crystal	space group	system	method	remark	result	lab value
α-quartz silicon(IV) oxide	#154	-	HSE06 hybrid DFT	doubtful: it includes the strain energy of another functional's geometry	relative energy vs. the C2221 polymorph 6.51 meV per atom	-
monoclinic In2SeS	#10	-	rVV10	-	bulk modulus B 29 GPa	-
triclinic SbAs3N4O4	#1	-	r2SCAN+D4	doubtful: it includes the strain energy of another functional's geometry	E_mix (ref. SbNO and AsNO, both Cc) 1.142 meV per atom	-
KAlSbH	R3m	-1% biaxial strain in the (0001) plane	DFT (PBEsol)	-	total energy per atom referenced to zero strain 1.443 meV per atom; average in-plane stress (tensile positive) -0.874 GPa	-
tetragonal RuWCN	#109	-	DFT (PBEsol)	-	density of states within about 0.2 eV of the Fermi energy 0.632 states/eV per atom	-
cubic Hg3MgS4	#215	-	r2SCAN meta-GGA	doubtful: two programs disagree under PBEsol	direction-averaged lattice contribution to the thermal conductivity at 300 K 0.700 W/(m·K); directionally averaged lattice thermal conductivity at 300 K without isotope scattering 0.699 W/(m·K)	-
RbK2TaSe4	I-42m	-	r2SCAN+D3(BJ)-ATM	-	E_form -1.27 eV atom⁻¹	-
Hf5GeN8	R-3m	-	mBEEF	-	E_form -1.43 eV atom⁻¹	-
rhombohedral Cs2Rb2BeAsP	#160	-	r2SCAN meta-GGA	-	mean high-frequency relative permittivity 4.354; directionally averaged long-wavelength refractive index 2.087	-
monoclinic SrCaCdS3	#15	-	DFT (PBEsol)	-	E_form -1.63 eV atom⁻¹	-
cubic cadmium monoxide	#223	-	DFT-LDA	-	theoretical Eg (direct) 0.185 eV	CdO (Fm-3m): smallest direct gap 2.26 eV (polycrystal, optical, degenerate n-type, annealed at 900 C, Burstein-shifted, photocurrent spectroscopy)
rhombohedral Hf3TiS8	#166	-	PET-OMAD-S (machine-learned potential)	doubtful: the cell and its end members may not have kept one structure	E_mix (ref. TiS2 and HfS2, both Fd-3m) 10.58 meV per atom	-
orthorhombic rubidium bisulfide	#63	-	AM05	without LO-TO splitting	highest phonon wavenumber at q = 0 (without LO–TO splitting) 2567 cm-1	-
rhombohedral Cs2RbMg3H9	#166	-	HSE06 hybrid DFT	-	theoretical energy band gap 3.81 eV	-
L12 Mn3Ge	#221	biaxially strained by +2% in the (001) plane, cell otherwise fixed	r2SCAN meta-GGA	-	theoretical energy band gap 0.00 eV	unstrained Mn3Ge (phase not stated): band gap 0 eV (a metal, no gap)
HfZrW4	F-43m	-	mBEEF	-	E_form -0.17 eV atom⁻¹	-
tetragonal BeGa2SiN4	#121	-	DFT-LDA	-	hole effective mass (harmonic mean over directions) 0.550 m_0	-
tetragonal Mg3AuAg2	#123	-	HSE06 hybrid DFT	-	theoretical energy band gap 0.00 eV	-
orthorhombic barium fluorotitanate	#67	-	SevenNet-l3i5+D3(BJ) (machine-learned potential)	-	atomic volume 14.2 Å³/atom	-
Gd3CuO6	P-1	-	r2SCAN meta-GGA	-	E_form -2.97 eV atom⁻¹	-
triclinic Mg6SO3Se2	#1	P = 6 GPa	r2SCAN meta-GGA	-	atomic volume 14.8 Å³/atom	-
orthorhombic Rb2Li2TeSe	#74	under uniaxial strain of -1% in the [001] direction	DFT (PBEsol)	-	static εr 8.9	-
tetragonal CsLiI2	#129	uniaxially strained by +3% along [001], zero transverse strain	GW (G₀W₀@r2SCAN)	-	theoretical Eg (direct) 5.994 eV	-
monoclinic PbN3Cl	#11	uniaxially strained by +2.4% along [001], zero transverse strain	r2SCAN meta-GGA	-	total energy per atom referenced to zero strain 1.730 meV per atom; longitudinal stress in uniaxial tension (+) or compression (−) 1.296 GPa	-
Ba2Br5	Ibam	-1.5% biaxial strain in the (001) plane	r2SCAN+SOC	doubtful	density of states within about 0.4 eV of the Fermi energy 0.236 states/eV per atom	-
Sr2Li2SiGe	P4mm	-	HSE06 hybrid DFT	-	bulk modulus B 35 GPa	-
tetragonal lithium aluminum diselenide	#115	-	PET-MAD-S 1.6 (machine-learned potential)	-	minimum optical phonon frequency ω_min at the Γ point (imaginary modes negative) 93.57 cm-1	-
CsCl-type AlRu	-	-	r2SCAN meta-GGA	-	density of states within about 0.4 eV of the Fermi energy 0.735 states/eV per atom; VRH shear modulus G 117.9 GPa; Young's modulus E in the Hill approximation 300.7 GPa; elastic stiffness c11 350.8 GPa; elastic stiffness c12 159.2 GPa; elastic stiffness c44 135.5 GPa	shear modulus 106 GPa (polycrystal, experimental column of Table 8), Young's modulus 267 GPa (B2)
BeGeN2	I-42d	-	DD-RSH-CAM+SOC	-	theoretical Eg (direct) 5.294 eV	BeGeN2 (Pmc21): band gap 4.9 eV (powder, diffuse reflectance)
MnIrGa	I4mm	-	PET-OMat-S (machine-learned potential)	not the ground state; without LO-TO splitting	highest phonon wavenumber at q = 0 (without LO–TO splitting) 265 cm-1	-
tetragonal CuInGeS4	#82	biaxially strained by +1% in the (100) plane	r2SCAN meta-GGA	-	static εr 9.5	-
RbGaH4	F-43m	+0.5% biaxial strain in the (111) plane	DFT (PBEsol)	-	static εr 5.8	-